Calculated properties

Task: estimate the HSE03 result for HfSnS4 (No. 82).
Answer: computed band gap 2.3 eV

Task: estimate the GGA-PBE result for B2 MgLa (Pm-3m).
Answer: volume per atom 31 A^3/atom
In the lab, it shows a volume of 31.29 Å³/atom (diffraction).